Calculated properties

arsenic triiodide (R3̄), at 1 GPa by r2SCAN+D3(BJ) (remark: doubtful) → electron effective mass 0.50 m_e
NbMoN₂ (P3̄m1), -1% biaxial strain in the (10-10) plane by PET-MAD-S 1.6 (machine-learned potential) → volume 10.3 Å³/atom
BeCd3S2Se2 (P3m1), +1% biaxial strain in the (11-20) plane by DFT (PBEsol) → strain normal to the (11-20) plane -1.115 %
Fe₆HgSi₄ (R3̄m) by DFT (PBE) → formation energy -0.07 eV/atom
LuPdZnAl (F4̄3m) by LDA+SOC → density of states within about 0.2 eV of the Fermi level 0.423 states/eV per atom, mean Fermi velocity 6.199 10⁵ m/s
layered perovskite distrontium ruthenate, -0.8% biaxial strain in the (001) plane by DFT (PBE) → volume 13.7 Å³/atom [experiment: unstrained Sr2RuO4 (I4/mmm): volume 13.75 Å³/atom (diffraction)]
AgLu₂Ge₂ (P4/mbm) by DFT (PBEsol) → volume 19.7 Å³/atom
gamma-silicon nitride (Fd3̄m) by SCAN (remark: doubtful: it includes the strain energy of another functional's geometry) → formation energy -1.18 eV/atom [experiment: formation enthalpy -776 kJ/mol (powder, oxide melt drop solution calorimetry)]
α-quartz germanium dioxide (P3₂21), +3% biaxial strain in the (0001) plane by SevenNet-0 (machine-learned potential) → volume 15.0 Å³/atom [experiment: unstrained GeO2 (P3121): volume 13.54 Å³/atom (298 K, diffraction)]
Ga₃Nb₃N₈ (Pm), +2% biaxial strain in the (100) plane by DFT (PBE) → volume 14.6 Å³/atom
MgScGaO₄ (R3m), -1.6% biaxial strain in the (0001) plane by DFT-LDA → computed smallest direct gap 3.268 eV
Si3As4 (P-43m) by PET-OMat-S (machine-learned potential) → volume 22.1 Å³/atom